With optB86b-vdW, we obtain for BiGaS3 [Ama2, no. 40] an average volume per atom of 26 Å^3/atom. Calculations on Si: silicon with 2 B added and 1 Si removed, structure f05052 with DFT (r2SCAN) yield a net change in energy since the start of -0.51 eV. With r²SCAN+rVV10, we obtain for LiTl2InCl6 [I4/m, no. 87] a hole effective mass in the heaviest direction of 2.40 m_e, a vertical energy spacing from the valence band edge to the next band below of 0.19 eV, a smallest vertical gap to the next band up among states near the conduction band edge of 2.86 eV and a minimum VB1–VB2 splitting over states near the VBM of 0.00 eV. With DFT (r2SCAN), we obtain for wolframite-type gallium tantalate an average volume per atom of 11 Å^3/atom. With rev-vdW-DF2, we obtain for a (010)-oriented surface of NaTl3OBr2 [Imm2, no. 44] a VBM depth below vacuum of 4.9 eV. With DFT (r2SCAN), we obtain for CaP2SO9 [P21, no. 4] a total magnetic moment per atom of 0.0 μ_B/atom. With r²SCAN+rVV10, we obtain for La3Ni4Ge2Si2 [I4/mmm, no. 139] a formation energy from the elements of -0.7 eV per atom. Calculations on Cs2IBr [P4/mmm, no. 123] with hybrid DFT (HSE06) yield a calculated direct gap E_g^dir of 5.01 eV. With r²SCAN+rVV10, we obtain for the (001) surface of CsPd2Si2 [I4/mmm] (another cut) a γ_surf of 0.7 J/m2. With DFT (PBE), we obtain for CaAuSb [P63/mmc, no. 194] a calculated energy gap of 0.0 eV. Calculations on Cu2ICl [P4/nmm, no. 129] with r²SCAN+D4 yield an average volume per atom of 22 Å^3/atom. With HSE (32% exact exchange) with Kumagai-Oba charge correction, we obtain for the Ge dopant in Al39Ga9N48 an ε(+/−) depth of 0.598 eV, a U parameter of the defect centre of -0.735 eV and a photoionisation energy of 2.43 eV. With hybrid DFT (HSE06), we obtain for strontium fluoroiodide (SrIF) [P4/nmm, no. 129] a calculated energy gap of 5.5 eV. With DFT (r2SCAN), we obtain for BaPt5 [P6/mmm, no. 191] a formation energy from the elements of -0.6 eV per atom. With DFT (r2SCAN), we obtain for bismuth magnesium titanate (Bi2MgTiO6) [R3, no. 146] a total magnetic moment per atom of 0.0 μ_B/atom. With DFT (r2SCAN), we obtain for Ti2Mo5S13 [R3] a density ρ of 4.56 g/cm3, an E_coh of 4.88 eV per atom and a total density of states (TDOS) at E_F of 0.202 per eV per atom. With PBEsol with the dimer method, we obtain for In knocked out of GaAs at +2% strain a recombination barrier of 0.216 eV. Calculations on CsC6 [R-3m, no. 166] with r²SCAN+rVV10 yield a formation energy from the elements of -0.1 eV per atom. Calculations on B(tBu)(SMe)2, 280 °C with B3LYP-D3(BJ) yield an energy of the transition state on the oxide of 0.40 eV and a reaction energy E_rxn on the oxide substrate of -0.74 eV. Calculations on GaAs with 1×10¹³ cm⁻³ Si at +0.3% strain with effective-mass theory with HSE06 parameters and dopant level yield a dopant ionization energy of 26.4 meV and a √⟨r²⟩ of 3.72 nm. With r²SCAN+rVV10, we obtain for Na2CdCl4 [Pbam, no. 55] a density ρ of 3.10 g/cm3, a signed distance to the hull of all other phases (positive above) of 3 meV atom⁻¹ and an E_coh of 3.10 eV per atom. Calculations on MgTiN2 [R-3m, no. 166] with r²SCAN+rVV10 yield a density ρ of 4.28 g/cm3, a signed distance to the hull of all other phases (positive above) of -126 meV atom⁻¹ and an E_coh of 5.71 eV per atom. With DFT (r2SCAN), we obtain for the H interstitial (H_{i}) in MgCu4Sn-type YMgNi4 a binding energy (BE) of one additional H atom of 0.23 eV, a volume occupied by a single inserted H atom of 4.6 Å³ and a change in total cell magnetisation on addition of one hydrogen atom of -0.38 Bohr magnetons. With DFT (PBEsol), we obtain for MgZn2CdSe4 on Ga3InAs4 at +1% strain, cation first an absolute value of the barrier strain of 0.0544 %. Calculations on Si on the vanadium site (Si_{V}) in Al2RhV3O12 [C2/m, no. 12] with r²SCAN, against HSE06's band edges yield an acceptor level above the VBM of 0.73 eV and a deepest defect level measured from the nearest band edge of 0.73 eV. Calculations on Ge: the Ge(001) surface with 3 O and 1 P added, structure 2a9f49 with PBEsol yield a net change in energy since the start of -0.52 eV. In experiments on MgGa2Se4 (I-4), the band gap is 2.96 eV (defect chalcopyrite-like, tetragonal, powder, 300 K, UV-Vis-NIR diffuse reflectance). With DD-r²SCANH with spin-orbit coupling, we obtain for MgGa2Se4 [I-4] a calculated energy gap of 3.4 eV. Calculations on La2GeI2 [R-3m] with rev-vdW-DF2 yield a density ρ of 5.41 g/cm3 and a signed distance to the hull of all other phases (positive above) of -10 meV atom⁻¹. With DFT (r2SCAN), we obtain for Na3YH2O2 [R-3m] a total magnetic moment per atom of 0.0 μ_B/atom. Calculations on InAlF6 [R-3, no. 148] with DFT (r2SCAN) yield an average volume per atom of 12 Å^3/atom. With r²SCAN+U, we obtain for RbVTeO6 [P3, no. 143] a formation energy from the elements of -1.8 eV per atom. Calculations on Tm3Cu4Si4 [Immm, no. 71] with DFT (r2SCAN) (remark: 4f moments left out) yield a total magnetic moment per atom of 0.0 μ_B/atom.